HISS gives MgRuIn (Amm2) a density of states within about 0.2 eV of the Fermi energy of 0.283 states/eV per atom.
MACE-MPA-0 (machine-learned potential) gives Cu4Zn2SiGeO4Te4 (Amm2) (remark: doubtful: it relaxed to a cell whose proportions differ from the given one's by over 8%) a formation energy from the elements of -0.6 eV per atom.
HSE06 hybrid DFT gives Sc5Ga3N8 (C222) a calculated minimum direct band gap of 2.226 eV and an energy relative to the P2/m ordering of 8.889 meV atom⁻¹.
Experiment gives Bi3S3O2 (I4/mmm) at ambient pressure a volume of 20.31 Å³/atom (diffraction). rev-vdW-DF2 predicts that Bi3S3O2 (I4/mmm) (at 4 GPa) has an average volume per atom of 20 Å^3/atom.
HSE06 hybrid DFT gives Ti2ZrSe5Te (P3m1) a density of states within about 0.2 eV of the Fermi energy of 0.140 states/eV per atom.
HSE06 hybrid DFT gives Cs2Rb2KCuAs2 (R-3m) a calculated minimum direct band gap of 1.363 eV and a m_h* (harmonic average over directions) of 1.544 m0.
r2SCAN meta-GGA predicts that RbAu2As (Cmcm) (using the CsAu2As cell parameters) has a calculated VBM–CBM gap of 1.1 eV.
r2SCAN+rVV10 gives Sc6O (P-31m) a density of states within about 0.2 eV of the Fermi energy of 1.434 states/eV per atom.
r2SCAN+D4 predicts that LuAlH6 (R-3m) (at 2 GPa) has an average volume per atom of 8 Å^3/atom.
PET-OMat-S (machine-learned potential) predicts that Ru4Fe2NiAl7 (C2/m) has a formation energy from the elements of -0.6 eV per atom.
r2SCAN-L predicts that ZrV2C2 (Immm) has an average volume per atom of 12 Å^3/atom.
r2SCAN meta-GGA gives CdZnSnO4 (P2/m) a median optical excitation energy of 8.525 eV.